Simulation summary

dolomite-type MgCdC2O6 (R-3)
functional: HSE06@PBE
calculated energy band gap: 5.35 eV

WMoTe4 (tungsten molybdenum telluride) (#187), under biaxial strain of -3% in the (0001) plane
functional: HSE06@PBE
calculated energy band gap: 0.99 eV

Ga2AlN3 (gallium aluminum nitride) (#156), +3% axial strain in the [11-20] direction
functional: PW91
calculated energy band gap: 2.01 eV
experiment: Ga2AlN3 (alloy, P63mc): band gap 4.09 eV (film, photoluminescence peak)

In2TeSe, nanosheet, +1% in-plane uniaxial strain perpendicular to the shortest lattice vector
functional: hybrid DFT (HSE06)
calculated energy band gap: 1.88 eV

PbSn2O3 (lead tin oxide) (#129), +1.5% axial strain in the [001] direction
functional: rev-vdW-DF2
calculated energy band gap: 0.50 eV

BaCaRe2H18 (barium calcium rhenium hydride) (#164), +2.4% axial strain in the [0001] direction
functional: hybrid DFT (HSE06)
calculated energy band gap: 4.69 eV

Al2PAs (#216)
functional: revPBE
calculated energy band gap: 1.48 eV

Mo2S3Se, nanosheet
functional: DFT (PBEsol)
calculated energy band gap: 1.73 eV

ZrSi2O6 (#21), -2% axial strain in the [100] direction
functional: HSE06@PBE
calculated energy band gap: 6.70 eV

MoWO6 (P4mm)
functional: HSE06@PBE
calculated energy band gap: 1.81 eV

ScGaN2 (scandium gallium nitride) (#156)
functional: DFT (PBEsol)
calculated energy band gap: 2.27 eV

Ca-Zr-Pd-Pb compound CaZrPd2Pb (#65), at 1 GPa
functional: DFT (PBE)
calculated energy band gap: 0.00 eV

BaSr2O3 (barium strontium oxide) (#164)
functional: RPBE
calculated energy band gap: 2.86 eV

cubic lithium iodide
functional: HSE06@PBE
calculated energy band gap: 5.28 eV
experiment: band gap 5.9 eV

Mg4WSiO8 (#156), lattice fixed to that of Mg4GeSiO8
functional: HSEsol
calculated energy band gap: 0.00 eV

GeBiSbSe4, nanosheet
functional: hybrid DFT (HSE06)
calculated energy band gap: 1.22 eV